DFT results

Calculations on HfS$_{2}$Se$_{2}$Sn in P3m1 with rVV10 yield a Hill-averaged shear modulus G$_{H}$ of 20.64 GPa, a VRH-averaged elastic modulus E of 52.00 GPa, a stiffness matrix element C11 of 114.7 GPa, a stiffness matrix element C12 of 28.32 GPa and a stiffness matrix element C13 of 12.94 GPa.
With PBE, we obtain for ordered Sn$_{0.75}$Si$_{0.25}$ in P3m1 (-3% biaxial strain parallel to (0001)) a V/N of 30.8 Å³ per atom.
With MACE-MPA-0 (machine-learned potential), we obtain for Co$_{5}$Y in P6/mmm (-1% biaxial strain parallel to (10$\bar{1}$0)) a V/N of 13.7 Å³ per atom. As measured, unstrained Co5Y (P6/mmm) has a volume of 14.06 Å³/atom (diffraction).
With SevenNet-0 (machine-learned potential), we obtain for Al$_{2}$NiPt in Pmn2$_{1}$ (-3% (100) biaxial strain, out-of-plane dimension fixed) a strain energy E$_{s}$ of 25.16 meV per atom and a mean in-plane stress (negative in compression) of -10.32 GPa.